crystal	symmetry	system	observed	theory	remark	result
NbSeBr	F-43m, No. 216	-	-	PET-OMat-S (machine-learned potential)	-	mean atomic volume 24.9 Å^3/atom
Pt2Sn3	P63/mmc	-	-	PBE	-	N(E) within ~0.4 eV of E_F 0.332 states/eV per atom
(0 0 1)-oriented β-FeB surface	-	slab thickness = 5.9 Å	-	PBE	-	N(E) within ~0.2 eV of E_F 0.607 states/eV per atom; spin polarization ratio near the Fermi energy -48.74 %; maximum site-projected spin moment 1.960 μ_B
AlGaO3	R3c, No. 161	-	-	r²SCAN	-	heat of formation -2.68 eV/atom
HfZrV2S8	C2/m	-	-	r²SCAN	doubtful: it includes the strain energy of another functional's geometry	heat of formation -1.33 eV/atom
(0 1 0)-oriented ZrPtSi surface	Pnma, No. 62	slab thickness = 7.8 Å	-	SCAN	-	workfunction 4.56 eV
CsRb3Ga4S8	C2, No. 5	-	-	PBE+D3	-	heat of formation -1.25 eV/atom
ε-InSe	P-6m2	sheet, 2 layers	InSe (P-6m2): optical gap 1.9 eV (film, 2 layers, 300 K, photoluminescence)	HSEsol	-	theoretical lowest direct band-gap energy E_dir 1.787 eV
Gd2O3	-	(0001) thin film, ~12 Å thick, outermost O replaced by Se	-	PBEsol	-	mean NN distance 2.456 Å; height difference Δz between the highest and lowest atoms 11.99 Å; nearest-neighbor distance between a substituted site and the rest of the film 2.696 Å
AlGaTe2	-	Pb replacing Ga (Pb_Ga) in a sheet, Pb doping level: 20%	-	r²SCAN	-	total magnetization of the cell 1 μ_B; maximum site-projected spin moment 0.109 μ_B
SnSi4GeN8	Pm, No. 6	-	-	PET-OMat-S+D3(BJ) (machine-learned potential)	-	bulk modulus K 184 GPa
WSSe	R3m, No. 160	free-standing 2D crystal, 3-layer stack	-	PBE+D3(BJ)	doubtful	electron effective mass m* 0.68 m0
YAlN2	P3m1	C substituting for N (site 6 of 6), 16.7% C	-	HSE06	-	total magnetization of the cell 1 μ_B; maximum site-projected spin moment 0.484 μ_B
(1 1 1)-oriented Cs2TeI6 surface	Fm-3m, No. 225	slab thickness = 20.1 Å	-	PW91	-	ionization potential (IP) 5.67 eV
Ta2Nb2AsP3	C2	-	-	PBE	-	N(E) within ~0.4 eV of E_F 0.216 states/eV per atom
(1 0 0)-oriented YNbO4 surface	P21, No. 4	slab thickness = 15.3 Å	bulk YNbO4 (C2/c): optical gap 4.1 eV (absorbance spectrum)	HSE06+D3(BJ)-ATM	-	theoretical lowest direct band-gap energy E_dir 4.083 eV
(1 1 1)-oriented fluorite-type BaF2 surface	-	slab thickness = 18.0 Å	bulk BaF2 (Fm-3m): smallest direct gap 11.0 eV (far-UV reflectance)	r²SCAN	-	theoretical lowest direct band-gap energy E_dir 6.873 eV
GeSn5N8	Pm, No. 6	-	-	PBEsol	-	density 5.906 g/cm³; mean NN distance 1.979 Å; a 8.564 Å; b 3.371 Å; unit cell dimension c 8.683 Å; β (conventional cell) 119.2 deg
Zr2TiSiO8	I-4m2	Bi substituting for Ti, 1 in 4	-	PBE	-	total magnetization of the cell 0.999 μ_B; maximum site-projected spin moment 0.265 μ_B
ScAlO3	R3c, No. 161	Ga replacing Al (Ga_Al), 1/8 substitution	-	r²SCAN	-	energy of substitution 3.30 eV
In2GeSiO7	Cm, No. 8	P replacing O (P_O) (site 1 of 5), 1/21 substitution	-	HSE06@PBE	doubtful: differences from other cells or methods may come from unequal k-meshes, smearings or other settings	maximum site-projected spin moment 0.277 μ_B
TiTaWN3	P3m1, No. 156	neutral interstitial O atom (O_i), 24-atom supercell	-	LAK	doubtful: the average over energy may be far from the value at the Fermi level itself, and can even change the other way	N(E) within ~0.4 eV of E_F 0.222 states/eV per atom
(0 0 1)-oriented HfSe2 surface	P21/c, No. 14	slab thickness = 6.5 Å	-	PBEsol	-	CBM depth below vacuum 4.89 eV
α-SnO	-	free-standing 2D crystal, 1 ML	-	SevenNet-0 (machine-learned potential)	doubtful: it includes the strain energy of another functional's geometry	heat of formation -1.30 eV/atom
BN	P-6m2, No. 187	free-standing 2D crystal, 2-layer stack	BN (cubic, F-43m): electron affinity -0.3 eV	HSE06	doubtful	CBM depth below vacuum 0.97 eV
TiCu2	-	(001) film, about 9 Å thick (on the ordered crystal's own axes), with Si for the outermost Cu	-	PBEsol	-	theoretical E_g 0.00 eV
In6TeS5	-	free-standing 2D crystal	-	PBE	doubtful	ionization potential (IP) 6.29 eV
InGaSe2	C2/m	sheet, 4 layers	-	HSE06@PBE	-	ionization potential (IP) 5.68 eV
CaMg2P2O8	R3m, No. 160	-	-	PBE	doubtful: the cell and its end members may not have kept one structure	energy of mixing ΔE_mix (reference states: Ca3P2O8 and Mg3P2O8, both in space group R-3m) 38.58 meV/atom
Sc6NiTe2	P31m	Se substituting for Te, 1 in 6	-	PBEsol	-	N(E) within ~0.4 eV of E_F 1.099 states/eV per atom
IrCo2Al	Immm	(010) surface, 4.1 Å film	-	PBE	doubtful: it includes the strain energy of another functional's geometry	surface energy 1.88 J m⁻²
(0 0 1)-oriented scheelite-type ThGeO4 surface	-	slab thickness = 8.6 Å	-	r²SCAN	-	surface energy 1.08 J m⁻²